Computed values

When L12 TmAl3 is calculated with CHGNet 0.3.0 (machine-learned potential), the average volume per atom is 18.8 Å3/atom.

When AuRhS2 (P2/c, #13) is calculated with DFT-HSE06, the formation energy is -0.52 eV per atom.

When GaInSeS (P3m1, #156) is calculated with rev-vdW-DF2, the average volume per atom is 25.7 Å3/atom.

We ran r²SCAN+SOC on CeAuGe (P6_3mc, #186) and found that its net magnetic moment μ is 0.33 Bohr magnetons per atom.

When Y2Si3Ge3 (Amm2, #38) (1 + 1 superlattice) is calculated with r²SCAN+SOC, the formation energy is -0.40 eV per atom.

We ran DFT (LDA) on TaSeS (P3m1, #156) (3 + 3 superlattice) and found that its average volume per atom is 19.3 Å3/atom.

We ran optB86b-vdW on Ba2Ag4Zn2SiGe (Pmm2, #25) (1 + 1 superlattice) (remark: doubtful: it includes the strain energy of another functional's geometry) and found that its formation energy is -0.23 eV per atom.

We ran DFT-PBEsol on AuNiO2 (R-3m) and found that its average volume per atom is 11.2 Å3/atom.

We ran N12 on Sr6SnSiO2 (P4/mmm, #123) (2 + 2 superlattice) and found that its average volume per atom is 25.4 Å3/atom.

We ran DFT-PBEsol on LaScAl2O6 (P4/mmm) (2 + 2 superlattice) and found that its hole effective mass (harmonic mean over directions) is 1.766 m₀.

When ZrIn3 (I4/mmm, #139) is calculated with DFT-PBEsol, the average DOS within approximately ±0.4 eV of the Fermi level is 0.299 states/eV per atom.

We ran mBJ on ZnGa2S4 (P-42m, #111) and found that its conduction-band effective mass is 0.30 m₀.

When ZrTiS4 (P2/m, #10) is calculated with HSE06+D3(BJ), the calculated electronic band gap is 1.02 eV.

When InAlNSb (P-4m2, #115) is calculated with DFT-r2SCAN, the formation energy is -0.19 eV per atom.

We ran HSE03 on a sheet of MnSeTe (two layers, parallel, Se over Te) (remark: doubtful) and found that its E_vac − EF is 4.92 eV.

When Co4Mn2GaSi (P4/nmm, #129) (2 + 2 superlattice) is calculated with DFT-PBEsol, the average DOS within approximately ±0.4 eV of the Fermi level is 0.479 states/eV per atom, the spin polarization P close to the Fermi level is 68.53 % and the maximum site-projected spin moment is 2.826 Bohr magnetons.

When Cu2SnBi (P-6m2) is calculated with DFT-r2SCAN, the calculated electronic band gap is 0.00 eV.

In the lab, MnCoSi (TiNiSi type, Pnma) shows an ordered moment of 3 μB (for Mn, approximate). When MnCoSi (P6_3/mmc, #194) is calculated with DFT-PBEsol, the average DOS within approximately ±0.4 eV of the Fermi level is 0.801 states/eV per atom, the spin polarization P close to the Fermi level is -18.21 %, the maximum site-projected spin moment is 2.125 Bohr magnetons, the magnetocrystalline anisotropy energy (MAE, easy axis positive) is -0.032 meV per atom, the magneto-crystalline anisotropy energy (MAE) per volume (positive values favour an easy axis) is -0.465 MJ/m³ and the orbital magnetic moment of the most magnetic element is 0.013 Bohr magnetons.

When Hg5ZnS2Te4 (P3m1, #156) is calculated with Stillinger-Weber (force field), the average volume per atom is 29.6 Å3/atom.

When VAgAu (Cm, #8) (1 + 1 superlattice) is calculated with LAK (remark: doubtful: it includes the strain energy of another functional's geometry), the formation energy is 0.31 eV per atom.

We ran vdW-DF-cx on RuO2 (P4_2/mnm, #136) and found that its average DOS within approximately ±0.4 eV of the Fermi level is 0.703 states/eV per atom.

When SrCaMo2O8 (P-1, #2) (2 + 2 superlattice) is calculated with DD-r²SCANH, the calculated electronic band gap is 6.16 eV.

We ran DFT-PBEsol on La2C2N4BrCl (P-1, #2) (2 + 2 superlattice) (remark: doubtful) and found that its conduction-band effective mass is 1.86 m₀.

When HgCdSTe (R3m) is calculated with Stillinger-Weber (force field), the average volume per atom is 29.1 Å3/atom.

We ran DFT-r2SCAN on Ti6SnGeN2 (C2/m, #12) (2 + 2 superlattice) and found that its formation energy is -1.16 eV per atom.

In the lab, YSi2 (phase not stated) shows a band gap of 0 eV (metallic, no gap). When tetragonal YSi2 is calculated with HSE12s, the calculated electronic band gap is 0.00 eV.

We ran HISS on Li4SiGeTe6 (Pmm2, #25) (1 + 1 superlattice) and found that its calculated electronic band gap is 1.00 eV.

When LaCuHg2 (Cmcm, #63) is calculated with DFT-PBEsol, the average volume per atom is 22.6 Å3/atom.

When Hf2ZrScNb4 (Cmm2, #35) (2 + 2 superlattice) is calculated with DFT-r2SCAN, the average volume per atom is 20.4 Å3/atom.

We ran DFT-r2SCAN on Pt2Mo-type MoNi2 and found that its formation energy is -0.04 eV per atom.

When TiGaRuIr (R-3m) (4 + 4 superlattice) is calculated with DFT-HSE06, the calculated electronic band gap is 0.00 eV.

As measured, CuInTe2 (I-42d) has a volume of 29.33 Å³/atom (diffraction). We ran DFT-HSE06 on CuInTe2 (Pmn2_1, #31) and found that its average volume per atom is 30.7 Å3/atom.